Simulation summary

crystal  symmetry  system  experimental value  method  remark  result
La4Si3  I-43d  -  -  r²SCAN+rVV10  -  ΔH_f -0.8 eV per atom
Sr2Bi2O5  Pnma  -  -  DFT-r2SCAN  -  average volume per atom 19 A^3/atom
AuCO3  Cmcm  -  -  DFT-r2SCAN  -  ρ_calc 6.36 g/cm^3; cohesive energy E_c 4.62 eV per atom
Cu2Cd2Zn5GeS10  C2  -  -  r²SCAN+rVV10  -  ΔH_f -0.8 eV per atom
Ni10Ir5OsTe32 (001) surface  C2  -  -  the study of adsorption in HSE06 (starting from r²SCAN's structures)  -  DFT-HSE06 adsorption energy of atomic hydrogen 0.08 eV; DFT-HSE06 adsorption energy of atomic sulfur 0.61 eV; ΔΔE_ads(H − S) from HSE06 hybrid DFT -0.53 eV
CuPt3O4  Pmmm  -  -  DFT-r2SCAN  the magnetic order is undecided  largest local moment 0.36 Bohr magnetons; μ_0M_s 0.00 T; absolute value of the spin polarization at E_F 0.00 %; energetic preference for ferromagnetism over the lowest-lying alternative ordering -2 meV per magnetic atom
Sr8MgAl3Nb4O24  P4/m  -  -  DFT-r2SCAN  -  G 102 GPa; Young's modulus (Y) 255 GPa
Hf2Pb2C  R-3m  -  -  vdW-DF-cx  -  average volume per atom 20 A^3/atom
rhombohedral LaAlO3  R-3c  -  volume 10.85 Å³/atom (diffraction)  DFT-HSE06  -  average volume per atom 11 A^3/atom
HgCdTeSe  R3m  -  -  r²SCAN+rVV10  -  total magnetic moment per atom 0.0 μ_B/atom
barium tetragermanate-type BaSi4O9  P321  -  -  DFT-r2SCAN  -  ρ_calc 3.98 g/cm^3; cohesive energy E_c 6.39 eV per atom
Ge3I4Br2  Fdd2  -  -  r²SCAN+rVV10  -  ρ_calc 4.79 g/cm^3; energy relative to the most stable decomposition products 22 meV per atom; cohesive energy E_c 2.70 eV per atom
ScHf6TaGe16  Cmm2  -  -  DFT-r2SCAN  -  G 74 GPa; Young's modulus (Y) 184 GPa
Rb9Cu9W2S13  P21  -  -  DFT-HSE06  -  calculated energy gap 0.4 eV
calcium-ferrite-type CaGa2O4  Pnma  Ag_i  -  r²SCAN, against HSE06's band edges  -  donor CTL below the CB minimum 0.50 eV; E_A − E_V 4.58 eV; deepest defect level measured from the nearest band edge 1.48 eV
Ta2Nb2Ge2C3 (0001) surface  P-3m1  -  -  RPBE  -  E_ads(H) from RPBE -0.05 eV
Mg4VS5  I4/m  -  -  r²SCAN+rVV10  -  average volume per atom 17 A^3/atom
GaSbO4  P21212  -  -  r²SCAN+rVV10  -  average volume per atom 11 A^3/atom
Ca3WO6  R-3  -  Ca3WO6 (P21/c): band gap 3.6 eV (powder, diffuse reflectance)  DFT-HSE06  -  calculated energy gap 4.9 eV
CsSc3Te5  Pnma  -  -  r²SCAN+rVV10  -  total magnetic moment per atom 0.0 μ_B/atom
Ba2La7As3S6  I4/mmm  -  -  DFT-r2SCAN  -  average volume per atom 28 A^3/atom
LaIr4Sn3Sb9  R3  -  -  r²SCAN+rVV10  -  G 66 GPa; Young's modulus (Y) 165 GPa
Y2Be2O5 (021) surface  C2/c  -  -  DFT-r2SCAN  -  surface energy γ 1.3 J/m²
CaCu5V2O12 (100) surface  P21/m  -  -  DFT-r2SCAN  -  surface energy γ 0.6 J/m²
RuAs (211) surface  Pm-3m  -  -  DFT-r2SCAN  -  work function 4.6 eV
PdTiF8  C2  -  -  r²SCAN+rVV10  -  ρ_calc 4.21 g/cm^3; energy relative to the most stable decomposition products 10 meV per atom; cohesive energy E_c 4.16 eV per atom
LiZn8Be6AlS16  P1  P on S's site  -  the study of a defect (r²SCAN+rVV10, against HSE06's band edges)  -  E_f(defect) at E_F = (E_V + E_C)/2 for the most favorable chemical potentials 0.86 eV
BiHf17Ti6O48  Cm  -  -  DFT-r2SCAN  -  ΔH_f -3.5 eV per atom
Li2CdSiTe4  C2/m  -  -  HSE06+D3  -  calculated energy gap 0.7 eV
Gd(CN2)F  Pnma  -  -  DFT-r2SCAN  the magnetic order is undecided  largest local moment 6.86 Bohr magnetons; μ_0M_s 0.00 T; energetic preference for ferromagnetism over the lowest-lying alternative ordering -1 meV per magnetic atom
Rb2GaO2F  Pna21  -  -  DFT-HSE06  -  calculated energy gap 4.1 eV
zinc-blende GeSi  F-43m  interstitial H  -  the study of a defect (r²SCAN+rVV10, against HSE06's band edges)  -  E_f(defect) at E_F = (E_V + E_C)/2 for the most favorable chemical potentials 2.05 eV